Experimentally, Tb3Mn3Ga2Si (P-62m) has a volume of 20.09 Å³/atom (diffraction).
Q: What does DFT (r2SCAN) give for Tb3Mn3Ga2Si (P-62m)?
A: The atomic volume is 20.2 Å³ per atom.